{"compound": "Cu2O", "space_group": "Pn-3m", "method": "DFT-HSE06", "calculated energy band gap [eV]": 2.21, "measured": "band gap 2.2 eV (direct)"}
{"compound": "Ge1 Hg1 Li2 O4", "space_group": "#20", "method": "DFT-PBE", "calculated energy band gap [eV]": 1.61}
{"compound": "O8 Te2 Zr1", "system": "ultrathin sheet, fixed ZrMo₂O₈ cell", "method": "DFT-r2SCAN", "calculated energy band gap [eV]": 3.24}
{"compound": "zinc-blende ZnSe", "space_group": "F-43m", "system": "on the lattice of MnSe", "method": "RPBE", "calculated energy band gap [eV]": 1.15, "measured": "unstrained ZnSe (cubic, F-43m): band gap 2.67 eV (300 K)"}
{"compound": "As1 Ni6 P3 Sc1", "space_group": "#187", "system": "+2.4% [0001] uniaxial strain", "method": "rev-vdW-DF2", "calculated energy band gap [eV]": 0.00}
{"compound": "K1 O6 Pb2 Sc1", "space_group": "#38", "system": "at 12 GPa", "method": "LAK", "calculated energy band gap [eV]": 0.60}
{"compound": "Ge8Se3Te5", "space_group": "Cm", "method": "SCAN", "calculated energy band gap [eV]": 0.34}
{"compound": "B1 NaI", "method": "GW (G0W0@PBE)", "calculated energy band gap [eV]": 5.65, "measured": "band gap 5.86 eV"}
{"compound": "Zr2Ni", "space_group": "I4/mcm", "system": "at 2 GPa", "method": "DFT-r2SCAN", "calculated energy band gap [eV]": 0.00, "measured": "Zr2Ni (I4/mcm) at ambient pressure: band gap 0 eV (a metal, no gap)"}
{"compound": "O5 Sb1 Ta1", "space_group": "#107", "system": "at 10 GPa", "method": "DFT-PBEsol", "calculated energy band gap [eV]": 2.01}
{"compound": "Se4 Sn1 Zr1", "space_group": "#82", "system": "+1% (001) biaxial strain", "method": "HSE06@PBE", "calculated energy band gap [eV]": 1.91}
{"compound": "In2Ga3AlN6", "space_group": "P3m1", "system": "-0.8% biaxial strain in the (11-20) plane", "method": "DFT-PBE", "calculated energy band gap [eV]": 0.48}
{"compound": "Ga2 H2 Sr1", "space_group": "#164", "method": "DFT-PBEsol", "calculated energy band gap [eV]": 0.00}
{"compound": "AlB3N2P2", "space_group": "Pmm2", "method": "PBE+D3(BJ)", "calculated energy band gap [eV]": 0.56}
{"compound": "wurtzite SnC", "method": "r²SCAN+rVV10", "calculated energy band gap [eV]": 1.05}
{"compound": "Mo3 Nb1 S7 Se1", "space_group": "#156", "system": "at 8 GPa", "method": "GFN1-xTB (tight binding)", "calculated energy band gap [eV]": 0.00}
{"compound": "BaTaSbO6", "space_group": "F-43m", "method": "GW (G0W0@PBE)", "calculated energy band gap [eV]": 4.41}
{"compound": "Pb4SnS2Te3", "space_group": "C2/m", "method": "DFT-HSE06", "calculated energy band gap [eV]": 0.38}
{"compound": "B2 C3 Th3", "space_group": "#10", "system": "-1% [001] uniaxial strain", "method": "DFT-PBEsol", "calculated energy band gap [eV]": 0.00}
{"compound": "MoWO6", "space_group": "P4mm", "system": "-2.4% uniaxial strain along [110]", "method": "DFT-PBEsol", "remark": "doubtful: the cells may differ in a second way, such as a distortion that only some of them made, so their differences needn't come from the stated change", "calculated energy band gap [eV]": 0.32}
{"compound": "In2GaAl3Sb6", "space_group": "Cm", "method": "PBE+D3(BJ)", "calculated energy band gap [eV]": 0.18}
{"compound": "Ba2 In1 O6 V1", "space_group": "#123", "method": "r²SCAN+rVV10", "calculated energy band gap [eV]": 0.00}
{"compound": "Cd1 S1", "space_group": "#186", "system": "fixed CdSe cell", "method": "DFT-PBE", "calculated energy band gap [eV]": 0.78, "measured": "unstrained Cd1 S1 (P63mc): band gap 2.53 eV (298 K)"}
{"compound": "Gd1 Sn3", "space_group": "#123", "method": "WC", "calculated energy band gap [eV]": 0.00}
{"compound": "N5 Sc4 Y1", "space_group": "#139", "system": "+1% [001] uniaxial strain", "method": "DFT-PBE", "calculated energy band gap [eV]": 0.00}
{"compound": "ordered Sn₀.₅Ge₀.₂₅Si₀.₂₅", "space_group": "#25", "system": "+1% [001] uniaxial strain", "method": "rSCAN", "calculated energy band gap [eV]": 0.00}
{"compound": "ordered In₀.₅Ga₁.₅O₃", "space_group": "#146", "system": "+3% (0001) biaxial strain", "method": "DFT-PBE", "calculated energy band gap [eV]": 1.94, "measured": "In0.5Ga1.5O3 (alloy, monoclinic beta-Ga2O3 type (dominant), C2/m): band gap 4.55 eV (film)"}
{"compound": "Hf1 Mn2 O6 Sn1", "space_group": "#146", "method": "DFT-HSE06", "calculated energy band gap [eV]": 3.32}
{"compound": "SnC3Si", "space_group": "R3m", "system": "at 8 GPa", "method": "DFT (LDA)", "calculated energy band gap [eV]": 0.45}
{"compound": "C1 Hf2 N4 Ti3", "space_group": "#160", "system": "under +0.75% shear between [0001] and [11̄00]", "method": "DFT-PBE", "calculated energy band gap [eV]": 0.00}
{"compound": "Al1 Ca1 F6 Li1", "space_group": "#163", "method": "DFT-HSE06", "calculated energy band gap [eV]": 9.91, "measured": "optical gap 11.07 eV (VUV absorption edge at 112 nm)"}
{"compound": "Ga5 In1 N6", "space_group": "#8", "method": "DFT-r2SCAN", "calculated energy band gap [eV]": 1.68}